First-principles data

formula  space group  system  functional  result  experiment
beta-CrPO4  -  -  DFT (r2SCAN)  calculated band gap 2.44 eV  -
rhombohedral LaCrO3  -  double counting: following, kelvin: 600  PBEsol+DMFT at 600 K  magnetic ions' share of the states at the poorer edge of the gap by DMFT, taken as 0 if there is no gap or a wide band sets it 77 %  -
RbTlSe2  I4/mcm  -  DD-RSH-CAM with spin-orbit coupling  calculated excess of the least direct gap over the band gap by DD-RSH-CAM 0.04 eV  -
Be1 C1 O3  No. 39  -  r²SCAN0  net magnetic moment 0.00 μB/atom  -
Re1 Si3 W4  No. 140  -  DFT (r2SCAN)  formation energy -0.14 eV/atom  -
Ag2 F6 Na1  No. 1  -  hybrid DFT (HSE06)  largest atomic moment 0.54 μB; magnetisation 0.08 T  -
SrLa2O4  Pm  -  DFT (r2SCAN)  volume 17.1 Å³/atom  -
Ag1 N1 O3  No. 62  -  DFT (r2SCAN)  density 4.32 g/cm³; energy above competing phases 15 meV/atom; cohesive energy 3.52 eV/atom  Ag1 N1 O3 (Pbca): density 4.35 g/cm³ (298 K)
B1 Cr2 O6 Sb1  No. 146  -  DFT (r2SCAN)  volume 12.4 Å³/atom  -
Co1 F3  No. 15  transition: Néel  r²SCAN+U fit to orders, Monte Carlo  Néel temperature by the fit to orders 372 K  Co1 F3 (R-3c): Néel temperature 460 K
Bi3 Ni1  No. 62  -  DFT (r2SCAN)  formation energy 0.03 eV/atom  formation enthalpy -8.001 kJ/mol, or -0.02073 eV/atom (298.15 K, solution calorimetry in liquid Bi)
cubic Laves phase HfCr2  -  -  DFT (PBE)  shear modulus 69.5 GPa; Young's modulus 186 GPa  -